formula & space group & case & method & remark & result & experiment \\
\hline
SnGeBi4Te8 & C2/m & -0.75% biaxial strain in the (001) plane & GFN1-xTB (tight binding) & doubtful: it relaxed to a cell whose proportions differ from the given one's by over 8% & atomic volume 27.6 Å^3/atom & - \\
ordered GeZr₀.₅Ti₀.₅O₄ & P2, No. 3 & (001) biaxial strain, ε = -1.5% & MACE-MPA-0+D3(BJ) (machine-learned potential) & - & elastic strain energy 4.134 meV per atom; average in-plane stress (tensile positive) -3.640 GPa & - \\
ordered InGa₀.₅Al₀.₅O₃ & Cm, No. 8 & (001) biaxial strain, ε = +2% & PBE0@PBE & - & calculated band gap 3.67 eV & - \\
CuInO2 & P3m1 & - & PBE & - & atomic volume 14.4 Å^3/atom & CuInO2 (R-3m): volume 13.60 Å³/atom (diffraction) \\
ordered Zr₀.₅Ti₀.₅Si & Pmc2₁, No. 26 & +2% axial strain along [001] at fixed cross-section & PET-OMat-S (machine-learned potential) & - & elastic strain energy 4.197 meV per atom; uniaxial stress (tension positive) 4.035 GPa & - \\
Ga1 Ge11 & Cm, No. 8 & - & PET-MAD-S 1.6 (machine-learned potential) & doubtful: it relaxed to a cell whose proportions differ from the given one's by over 8% & atomic volume 18.8 Å^3/atom & - \\
Sb2Te3 & C2/m & - & r2SCANh & - & calculated band gap 0.68 eV & Sb2Te3 (tetradymite, R-3m): band gap 0.3 eV (298 K) \\
C2 Ge1 Sn2 & Imm2, No. 44 & - & r²SCAN & - & ΔHf 0.74 eV/atom & - \\